First-principles data

formula  space group  case  observed  theory  remark  result
tetragonal AgAlSiS4  I-4, #82  -  -  DFT (r2SCAN)  -  shear modulus 20 GPa; Young's modulus 51 GPa
Na2Mn2GaTe5  C2  -  -  DFT (r2SCAN)  the magnetic order is undecided  largest atomic moment 4.22 μB; magnetisation 0.33 T; size of the spin polarisation at Fermi level 100 %; lead of parallel spins over the best other order 1 meV per magnetic atom
monoclinic MnSb2Se5  P21/m, #11  -  -  r2SCAN+rVV10  the magnetic order is undecided  net magnetic moment 0.38 μB per atom
RhTi4N3  P63/mmc  -  -  DFT (PBEsol)  -  density 6.55 g/cm³; energy above competing phases 63 meV/atom; states at Fermi level 0.42 per eV per atom
tetragonal W2MoSi3  P4/nmm, #129  -  -  DFT (r2SCAN)  -  net magnetic moment 0.00 μB per atom
Ca4RuO6  R-3c  -  -  DFT (r2SCAN)  -  largest altermagnetic splitting 0.01 eV; mean altermagnetic splitting 0.001 eV; lead of the best altermagnetic order over the best other 4.0 meV per magnetic atom
rhombohedral Ga5Ge2Bi  R-3m, #166  -  -  DFT (r2SCAN)  -  formation energy 0.04 eV per atom
hexagonal Ni2MnGeO6  P63/mcm, #193  -  -  r2SCAN+U  -  density 5.36 g/cm³; energy above competing phases 317 meV/atom
rhombohedral CaMgZr2N4  R-3m, #166  -  -  DFT (r2SCAN)  -  shear modulus 131 GPa; Young's modulus 316 GPa
orthorhombic Al3SbO6  Cmc21, #36  -  -  DFT (r2SCAN)  -  density 4.27 g/cm³; energy above competing phases 9 meV/atom; cohesive energy 5.87 eV/atom
ZnGa2HfS6  P-1  -  -  r2SCAN+rVV10  -  net magnetic moment 0.00 μB per atom
calcium ferrite-type CaAl2O4  Pnma  (100) surface  -  DFT (r2SCAN)  -  ionization potential 3.37 eV
orthorhombic Y2PtGe  Amm2, #38  -  -  the RPA on formation and cohesion (on r2SCAN's orbitals)  -  formation energy by the RPA -1.15 eV per atom; cohesive energy by the RPA 5.65 eV per atom
MgPtSn2  P3m1  -  -  DFT (r2SCAN)  -  density 7.79 g/cm³; energy above competing phases 57 meV/atom; cohesive energy 3.97 eV/atom; states at Fermi level 0.27 per eV per atom
Y2Be2ZrO7  C2/c  -  -  DFT (r2SCAN)  -  net magnetic moment 0.00 μB per atom
Sn2GeSi  P2/m  -  -  DFT (r2SCAN)  -  net magnetic moment 0.00 μB per atom
tetragonal Mn2Be  I4/mcm, #140  -  -  DFT (r2SCAN)  -  largest atomic moment 3.15 μB; magnetisation 0.00 T; size of the spin polarisation at Fermi level 0.00 %; lead of parallel spins over the best other order -240.9 meV per magnetic atom
hexagonal Ca2MgO3  P63/mmc, #194  -  -  DFT (r2SCAN)  -  formation energy -2.95 eV per atom
Ru2IrO7  P21/c  -  -  r2SCAN+rVV10  -  formation energy -1.01 eV per atom
orthorhombic La2SnBi  Cmcm, #63  -  -  DFT (r2SCAN)  -  density 7.21 g/cm³; energy above competing phases 25 meV/atom; states at Fermi level 0.53 per eV per atom
rhombohedral CPN3  R32, #155  -  -  r2SCAN+rVV10  -  formation energy 0.00 eV per atom
orthorhombic Fe2NbSb  Pmn21, #31  -  -  r2SCAN+rVV10  -  volume 15.8 Å³ per atom
monoclinic FeTiSnO6  P2, #3  -  -  r2SCAN+U+rVV10  -  net magnetic moment 0.00 μB per atom
monoclinic Ca3ZrO5  C2/m, #12  -  -  DFT (r2SCAN)  -  volume 14.9 Å³ per atom
tetragonal ScNi4S2  P42/mnm, #136  -  -  DFT (r2SCAN)  -  density 6.76 g/cm³; energy above competing phases 209 meV/atom; cohesive energy 4.71 eV/atom; states at Fermi level 0.70 per eV per atom
CuInXeBr4  P2/c  -  -  r2SCAN+rVV10  -  density 4.09 g/cm³; energy above competing phases 72 meV/atom; cohesive energy 2.44 eV/atom
Sc2Sn  P-62m  -  -  DFT (r2SCAN)  -  net magnetic moment 0.66 μB per atom
orthorhombic Ti5W3In2  Pmmm, #47  -  -  DFT (r2SCAN)  -  formation energy -0.17 eV per atom
tetragonal zirconia  I4/mmm, #139  -  ZrO2 (P21/c): bulk modulus 159 GPa (powder, 298 K, synchrotron X-ray diffraction under hydrostatic pressure)  DFT (r2SCAN)  -  bulk modulus 173 GPa
orthorhombic Sc2Nb3Mn9Al(010) surface  Imma, #74  -  -  DFT (PBEsol)  -  surface energy 2.78 J/m²
Ti2MoFe6  P63/mmc  -  -  DFT (r2SCAN)  -  density 7.40 g/cm³; energy above competing phases 75 meV/atom; cohesive energy 4.85 eV/atom; states at Fermi level 0.65 per eV per atom
orthorhombic Pd2AuGaO5  Amm2, #38  -  -  DFT (r2SCAN)  -  density 8.02 g/cm³; energy above competing phases 57 meV/atom; cohesive energy 4.02 eV/atom; states at Fermi level 0.13 per eV per atom